Calculated properties

formula  space group  case  theory  remark  result  experiment
Mn3Nb6O11  P-3m1  neutral niobium vacancy (V_Nb), Nb-rich  r2SCAN  -  E_form 3.62 eV  -
fergusonite LuNbO4  C2/c  cobalt interstitial (Co_i)  the study of a defect (r2SCAN, against HSE06's band edges)  -  defect formation energy E_f (EF at midgap, most favorable chemical potentials) 1.41 eV; interstitial formation energy at mid-gap (elemental reference) 1.41 eV  -
Ti3V2Si3  P63/mcm  (10-12) surface plane  r2SCAN  -  workfunction 4.25 eV  -
MgZn3Te4  P-43m  (110) surface  HSE06, as a correction to r2SCAN+rVV10  -  HSE06 depth of the valence band maximum below the vacuum level 5.84 eV; electron affinity χ of the lowest-energy surface calculated with HSE06 3.47 eV  -
CaSc2O4  Cmcm  (130) surface  r2SCAN  -  surface energy 1.08 J m-2  -
MgV4O10  P-1  -  r2SCAN+U  -  mass density 3.54 g/cm³; E_compound − E_competing phases 20 meV atom⁻¹  -
NiTiTeO6  P42nm  species: O2  r2SCAN+U  -  energy required to liberate one O2 molecule 2.82 eV per molecule; relative mass loss Δm/m0 for the first O2 release step 4.2 %  -
L21 CeCu2In  -  -  r2SCAN  -  atomic volume 19.2 Å3/atom  volume 19.57 Å³/atom (diffraction)
Nb4AlSnC2  P-6m2  -  r2SCAN  -  modulus of elasticity in shear 100 GPa; Young's modulus (Y) 253 GPa  -
SmCuSb2  P4/nmm  -  r2SCAN  4f moments left out  total magnetic moment per atom 0.00 μ_B/atom  -
chalcopyrite CuGaS2  I-42d  no spin  r2SCAN  -  E_f -0.71 eV atom⁻¹  -
ZrTi2  P6/mmm  (10-11) surface plane  r2SCAN  -  surface energy 1.84 J m-2  -
BiS2  C2/m  (001) surface  r2SCAN+rVV10  -  EA (semi-local DFT) 3.89 eV; VBM depth below vacuum (semi-local functional) 5.21 eV  -
Hf3AlO  Cmcm  (130) surface plane  r2SCAN+rVV10  -  surface energy 1.95 J m-2  -
Sr3MgSi2O8  C2/c  -  r2SCAN  -  modulus of elasticity in shear 65 GPa; Young's modulus (Y) 163 GPa  -
NaGdHgF6  P3  -  r2SCAN  -  bulk modulus B 90 GPa  -
Sc7Si2Te2  Imm2  (010) surface plane  r2SCAN  on the Sc side of (010), next to Sc  r²SCAN barrier height ΔE‡ for dissociating adsorbed H2 0.10 eV; DFT-r2SCAN energy of side-by-side H2 dissociation products -1.87 eV; transition-state energy ETS for dissociative adsorption of H2 (r²SCAN) -0.14 eV  -
LaSn2  Cmmm  (131) surface  r2SCAN  -  workfunction 3.44 eV  -
hexagonal RbMgF3  P63/mmc  -  r2SCAN+rVV10  -  bulk modulus B 69 GPa  -
TlU3O9  P6/mmm  -  r2SCAN  -  atomic volume 17.8 Å3/atom  -
CaTi2Rh3  P4/mmm  -  r2SCAN  -  total magnetic moment per atom 0.00 μ_B/atom  -
Cd2SnO4  Pbam  -  r2SCAN+rVV10  -  E_f -1.62 eV atom⁻¹  -
PbVO3  P4mm  start: r²SCAN  DFT (r2SCAN)  -  starting DFT (r2SCAN) gap for G0W0 1.17 eV  -
Sr(VO)2(PO4)2  Fdd2  -  HSE06  -  theoretical E_gap 3.38 eV  -